Calculated properties

Crystal & Space group & Case & measured & Theory & Remark & Result \\
\hline
AlCu & Pmmn & +3.6% biaxial strain in the (010) plane & - & PBE & - & longest Al bond length in the first coordination shell 2.980 Å; lattice strain perpendicular to the (010) planes -5.039 % \\
Cd$_{2}$O$_{7}$Ta$_{2}$ & Fd-3m & - & band gap = 3.35 eV & HSE06@PBE & - & theoretical energy band gap 3.64 eV \\
Ga$_{2}$InO$_{6}$Sc & R3 & -0.75% biaxial strain in the (0001) plane & - & PBE & - & average electron effective mass 0.29 m₀ \\
ordered CdS$_{0.75}$Se$_{0.25}$ & P3m1 & - & - & r2SCAN & - & theoretical minimum direct band gap 1.245 eV \\
ordered Cd$_{0.5}$Zn$_{0.5}$Se & P3m1 & - & - & PBEsol & - & compression modulus 56 GPa \\
CuAu-ordered AgInSe$_{2}$ & - & - & AgInSe2 (I-42d): volume = 27.27 Å³/atom (diffraction) & PBEsol & - & average volume per atom 27.2 Å^3/atom \\
ordered CsCuCl$_{1.5}$Br$_{1.5}$ & Cm & +1.6% uniaxial strain along [010] & - & PBEsol & doubtful & net magnetic moment μ 0.20 Bohr magnetons per atom \\
Ni2In-type Co$_{2}$Ge & - & - & a = 3.93, c = 5 Å (NiAs type, composition may deviate from nominal), density = 8.91 g/cm³ (hexagonal, theoretical) & PBE & - & a-axis lattice constant 3.995 Å; c-axis length 5.000 Å; crystallographic density D$_{x}$ 9.152 g cm⁻³; average distance from each atom to its closest neighbor 2.371 Å \\
AlAs$_{6}$In$_{5}$ & Cm & - & - & PBE0 & - & theoretical minimum direct band gap 1.300 eV \\
Co3O2F4 & Pmn21 & - & - & PBE & not the ground state & crystallographic density D$_{x}$ 4.980 g cm⁻³; average distance from each atom to its closest neighbor 1.885 Å; a-axis lattice constant 9.326 Å; lattice parameter b 4.542 Å; c-axis length 4.484 Å; mean distance d$_{avg}$ of the 6 nearest atoms from the Co site 1.989 Å \\
monoclinic Fe$_{3}$Se$_{4}$ & - & spins ferromagnetic & Fe3Se4 (monoclinic, pseudo NiAs type, C2/m): ordered moment = 2.89 μB (powder, for Fe, 4.2 K, Fe(1) site, 2(c), neutron diffraction) & PBE & - & mean density of states in a window of roughly ±0.4 eV centred on E$_{F}$ 0.881 states/eV per atom; DOS spin polarization near E$_{F}$ -36.88 %; maximum site-projected spin moment 1.784 μ_B \\
Ag$_{3}$Al$_{7}$Co$_{4}$ & P3m1 & - & - & PBE & - & mean density of states in a window of roughly ±0.4 eV centred on E$_{F}$ 0.628 states/eV per atom; DOS spin polarization near E$_{F}$ -33.98 %; maximum site-projected spin moment 1.250 μ_B \\
Al$_{5}$As$_{3}$GaP$_{3}$ & Cm & - & - & GFN1-xTB (tight binding) & - & Debye temperature from elastic constants 376.9 K \\
FeH$_{2}$InO$_{4}$ & Pm & - & - & r2SCAN & doubtful: it includes the strain energy of another functional's geometry & formation enthalpy -1.41 eV per atom \\
ordered In$_{0.5}$Al$_{0.5}$Sb & P-4m2 & - & - & PBEsol & - & average electron effective mass 0.04 m₀ \\
NaCl-type BrNa & - & - & formation enthalpy = -361.4 kJ/mol (B1, 298 K) & LDA & - & formation enthalpy -1.89 eV per atom \\